Simulation summary

Formula, Symmetry, Method, Result, experiment
Ba4In2N, I41/amd, "r2SCAN, from the Fermi surface", average plasma frequency 1.59 eV, -
RaSn3O4, P-62c, HSE06 hybrid DFT, theoretical direct gap Eg^dir 2.60 eV; theoretical E_gap with SO coupling 2.58 eV; ρ 6.58 g/cm^3; energy relative to competing phases 12 meV atom⁻¹, -
grumiplucite (Bi2HgS4), -, r2SCAN+rVV10, average volume per atom 25.3 Å3/atom, volume 25.32 Å³/atom (diffraction)
Cd3Ru2O9, P-1, r2SCAN meta-GGA, formation energy from the elements -1.00 eV atom⁻¹, -